{"compound": "B6 In2 N5 P3", "space_group": "P3m1, trigonal", "method": "DFT-HSE06", "atomic volume [A^3/atom]": 10}
{"compound": "Na2 Te5", "space_group": "C2/m, monoclinic", "method": "DFT-PBEsol", "atomic volume [A^3/atom]": 32}
{"compound": "TiTaPtAl3", "space_group": "Amm2", "method": "DFT (LDA)", "atomic volume [A^3/atom]": 15}
{"compound": "Cs1 I1 S3", "space_group": "R3m, rhombohedral", "method": "DFT-PBEsol", "atomic volume [A^3/atom]": 30}
{"compound": "Al1 Ga1 N3 Sc1", "space_group": "P3m1, trigonal", "system": "(0001) in-plane biaxial strain of +0.75%", "method": "DFT-PBEsol", "atomic volume [A^3/atom]": 10}
{"compound": "B2 Co1 Ir2 Sc1", "space_group": "Cccm, orthorhombic", "system": "(010) in-plane biaxial strain of +2%", "method": "DFT-PBEsol", "atomic volume [A^3/atom]": 12}
{"compound": "TiIn", "space_group": "P21/m", "method": "DFT-PBEsol", "remark": "doubtful: it relaxed to a cell whose proportions differ from the given one's by over 8%", "atomic volume [A^3/atom]": 19}
{"compound": "Pb2ScNbO6", "space_group": "R-3", "method": "DFT-HSE06", "atomic volume [A^3/atom]": 13}
{"compound": "Ca2 Cd1 O3", "space_group": "Immm, orthorhombic", "method": "DFT-PBEsol", "atomic volume [A^3/atom]": 14}
{"compound": "Ag2 Cd1 Si1 Te4", "space_group": "I-42m, tetragonal", "method": "DFT (LDA)", "atomic volume [A^3/atom]": 30}
{"compound": "As2 Bi1 Cd2 Sb1 Sn2", "space_group": "C2, monoclinic", "method": "DFT-PBEsol", "atomic volume [A^3/atom]": 32}
{"compound": "O4 Sr1 Te1", "space_group": "R-3m, rhombohedral", "method": "N12", "atomic volume [A^3/atom]": 13, "experiment": "O4 Sr1 Te1 (Pbcn): volume 15.40 Å³/atom (295 K, diffraction)"}
{"compound": "Ag1 Cs2 F6 Ga1", "space_group": "Fm-3m, cubic", "method": "r2SCAN+D3(BJ)-ATM", "atomic volume [A^3/atom]": 17}
{"compound": "Cu4 Ni1", "space_group": "I4/m, tetragonal", "system": "(001) in-plane biaxial strain of -2.4%", "method": "DFT-HSE06", "atomic volume [A^3/atom]": 11}
{"compound": "Hf2 N2 S1", "space_group": "P-3m1, trigonal", "system": "P = 2 GPa", "method": "MS2", "atomic volume [A^3/atom]": 14}
{"compound": "La2 Na1 O6 Ta1", "space_group": "P21/c, monoclinic", "method": "SG4", "atomic volume [A^3/atom]": 14}
{"compound": "Al8 Ti3 Y1", "space_group": "R3m, rhombohedral", "method": "r2SCAN+SOC", "atomic volume [A^3/atom]": 17}
{"compound": "Pd1 Pt1 S8 Sn2", "space_group": "P-1, triclinic", "system": "(100) in-plane biaxial strain of +3.6%", "method": "PET-MAD-S 1.6+D3(BJ) (machine-learned potential)", "atomic volume [A^3/atom]": 22}
{"compound": "Pd2 Ti3", "space_group": "I4/mmm, tetragonal", "method": "DFT-r2SCAN", "atomic volume [A^3/atom]": 16}
{"compound": "Ga1 V1", "space_group": "Cmcm, orthorhombic", "method": "PET-OMat-S (machine-learned potential)", "atomic volume [A^3/atom]": 14}
{"compound": "Ga1 La1 Zn1", "space_group": "P63/mmc, hexagonal", "method": "HSEsol", "atomic volume [A^3/atom]": 23}
{"compound": "LaSnSbS6", "space_group": "P312", "method": "DFT-PBEsol", "atomic volume [A^3/atom]": 25}
{"compound": "Hg2 Pt1 Zn3", "space_group": "P4/mmm, tetragonal", "method": "HISS", "atomic volume [A^3/atom]": 17}
{"compound": "L21-TiNi2Al", "method": "DFT-HSE06", "atomic volume [A^3/atom]": 12}